How well do first-principles methods describe AgTa2F12 (P-1)?

Volume. Experiment gives 14.84 Å³/atom (diffraction). Calculations give 14.65 Å³/atom with rVV10, 14.43 Å³/atom with r²SCAN+D4, 15.03 Å³/atom with HSE06+D3(BJ), 14.65 Å³/atom with rev-vdW-DF2, 14.34 Å³/atom with r²SCAN+D3(BJ), 13.93 Å³/atom with r²SCAN+rVV10, 12.86 Å³/atom with LDA and 14.63 Å³/atom with vdW-DF3-opt2.